{"compound": "ordered In0.4Al0.6As", "space_group": "C2, No. 5", "system": "biaxially strained by +1% in the (001) plane", "method": "DFT-PBE", "cell volume per atom [Å³ per atom]": 26}
{"compound": "MgZn5O6", "space_group": "R3, No. 146", "system": "biaxially strained by +2% in the (0001) plane", "method": "vdW-DF-cx", "theoretical E_gap [eV]": 1.2}
{"compound": "TiWGe", "space_group": "P-62m", "method": "DFT-PBEsol", "cell volume per atom [Å³ per atom]": 15}
{"compound": "CuAlMo2O8", "space_group": "P2, No. 3", "method": "DFT-PBEsol", "cell volume per atom [Å³ per atom]": 10}
{"compound": "MgCdSnGeO6", "space_group": "R3, No. 146", "system": "-2% uniaxial deformation along [1-100]", "method": "DFT-PBEsol", "mean lateral strain ε_lat [%]": 0.639}
{"compound": "InGaAl2N4", "space_group": "Pm, No. 6", "method": "DFT-PBE", "mean distance d_avg of the 4 nearest atoms from the N site [Å]": 1.997}
{"compound": "wurtzite zinc sulfide", "space_group": "P6_3mc, No. 186", "experimental value": "volume 19.81 Å³/atom (diffraction)", "method": "PET-MAD-S 1.6+D3(BJ) (machine-learned potential)", "cell volume per atom [Å³ per atom]": 19}
{"compound": "K2CdSe2O6", "space_group": "R-3m, No. 166", "experimental value": "volume 16.14 Å³/atom (298 K, diffraction)", "method": "PET-MAD-S 1.6 (machine-learned potential)", "cell volume per atom [Å³ per atom]": 16}
{"compound": "rocksalt lead telluride", "system": "-1.2% uniaxial deformation along [001]", "method": "DFT-PBEsol", "lowest zone-center optical phonon frequency (negative if imaginary) [cm^-1]": 42.04}
{"compound": "cubic K3ScF6", "space_group": "Fm-3m", "method": "DFT-PBEsol", "cell volume per atom [Å³ per atom]": 18}
{"compound": "thiospinel CoNi2S4", "space_group": "Fd-3m", "system": "-1% biaxial strain in the (100) plane", "method": "DFT-PBE", "cell volume per atom [Å³ per atom]": 15}
{"compound": "ordered Zr0.5Ti0.5O2", "space_group": "Cmmm, No. 65", "system": "[100]–[001] shear strain: +2.25%", "method": "CHGNet 0.3.0 (machine-learned potential)", "strain energy E_s [meV atom⁻¹]": 1.948, "shear stress [GPa]": 2.319}